crystal	symmetry	case	functional	remark	result	measured
TiNbSi	Fmmm	-	r2SCAN	-	heat of formation -0.69 eV per atom	-
TiW2Re	Immm	(112) slab	PBEsol	-	E_vac − E_F 4.78 eV	-
α-nickel(II) molybdate	-	-	r2SCAN+U	-	computed bandgap 3.13 eV	band gap 2.0 eV
PZT 80/20	Cm	Lu-on-Zr substitution (Lu_Zr)	r2SCAN, against HSE06's band edges	-	E_A − E_V 0.32 eV; trap depth of the deepest defect level, relative to the nearest band edge 0.32 eV	-
Nd2Rh4In3	Cmce	-	r2SCAN	-	shear modulus G 41 GPa; Young's modulus E 109 GPa	-
Hf4TaRu5	P4/mmm	(105) surface	r2SCAN	-	surface energy 2.39 J m⁻²	-
body-centered cubic columbium	-	-	r2SCAN+rVV10	-	D_calc 8.64 g/cm3; decomposition energy ΔE_d (compound minus competing phases) 0 meV per atom; atomization energy per atom 6.77 eV per atom; DOS at E_F 1.40 per eV per atom	density 8.5 g/cm³ (bcc), cohesive energy 725.9 kJ/mol, or 7.523 eV per atom (enthalpy of atomization at 298 K)
CaMg(AsO4)F	C2/c	-	r2SCANh	-	atomic volume 12.1 A^3/atom	volume 12.11 Å³/atom (diffraction)
Gd4Si2O7Se3	I41/amd	-	r2SCAN	-	D_calc 6.83 g/cm3; decomposition energy ΔE_d (compound minus competing phases) 0 meV per atom; atomization energy per atom 6.36 eV per atom	-
La9Rh20Si20	P4/m	no spin	r2SCAN	-	D_calc 7.36 g/cm3; atomization energy per atom 5.92 eV per atom; DOS at E_F 0.441 per eV per atom	-
Sc3SiTe2	C2/m	(131) slab	r2SCAN	-	adsorption energy of the undissociated NH3 molecule with the r²SCAN meta-GGA -1.12 eV	-
ThB2C	R-3m	-	r2SCAN	-	shear modulus G 131 GPa; Young's modulus E 318 GPa	-
CoCu3Al6	P3m1	-	r2SCAN	-	D_calc 4.82 g/cm3; decomposition energy ΔE_d (compound minus competing phases) -11 meV per atom; atomization energy per atom 4.11 eV per atom; DOS at E_F 0.17 per eV per atom	-
antiperovskite Ca3BiN	Pm-3m	-	r2SCAN+rVV10	-	D_calc 4.95 g/cm3; decomposition energy ΔE_d (compound minus competing phases) -130 meV per atom; atomization energy per atom 4.06 eV per atom	-
M'-type dysprosium orthotantalate	-	-	r2SCAN	4f moments left out	total magnetic moment per atom 0.00 Bohr magnetons per atom	-
Tl2SnSeS2	C2/m	-	r2SCAN	-	heat of formation -0.49 eV per atom	-
TmCuAs2	P4/nmm	-	r2SCAN	-	atomic volume 18.1 A^3/atom	volume 18.15 Å³/atom (295 K, diffraction)
Cu2ScTe3	C2/m	-	r2SCAN	-	shear modulus G 19 GPa; Young's modulus E 49 GPa	-
In3GaP4	I-42m	(102) surface	r2SCAN	-	surface energy 0.75 J m⁻²	-
CsCl-type ScZn	-	(110) slab	r2SCAN+rVV10	-	surface energy 1.63 J m⁻²	-
BaBS3	P21/c	-	r2SCAN	-	D_calc 3.13 g/cm3; decomposition energy ΔE_d (compound minus competing phases) 20 meV per atom; atomization energy per atom 4.72 eV per atom	-
Ba2V3O9	Cc	-	r2SCAN+U	-	atomic volume 14.4 A^3/atom	Ba2V3O9 (P21): volume 14.70 Å³/atom (diffraction)
K2PdF5	P4/mmm	-	HSE06	-	computed bandgap 2.84 eV	-
Ca2V3O8	C2/m	-	HSE06	-	static dielectric constant ε_0 23.0	-
platinum monoboride	R-3m	(01-12) slab	RPBE	-	hydrogen adsorption energy calculated with the RPBE functional -0.45 eV; sulfur adsorption energy calculated with the RPBE functional -0.638 eV; RPBE adsorption energy difference E_ads(H) − E_ads(S) 0.19 eV	-
CuHg2BSe4	I-4	start: HSE06	GW (G₀W₀@HSE06)	-	computed bandgap 0.66 eV	-
ScRhAl5	P4/mmm	S interstitial defect (S_i)	r2SCAN	-	E_bind (single S interstitial) -1.01 eV; relaxation volume of one S interstitial 16.6 Å³; change in total magnetic moment of the cell on adding one S atom 0.00 μB	-
MnRhBi3	Cmmm	-	r2SCAN	-	shear modulus G 10 GPa; Young's modulus E 29 GPa	-
Li2BaMg(PO4)2	P-3	-	a hybrid's calculation of manganese's light (HSE06 ΔSCF on r2SCAN+U's structure, scaled to measurement)	-	E_em(Mn²⁺) 2.116 eV	-
Hf6ON	R-3	-	r2SCAN	57% if the elements aren't told apart	largest {hkl} Wulff area fraction 30 %	-
Zr5Pb3Sn	P63/mcm	-	r2SCAN	-	shear modulus G 62 GPa; Young's modulus E 156 GPa	-
CaSnSe2	R-3m	(0001) slab	r2SCAN	-	ionization energy 4.49 eV	-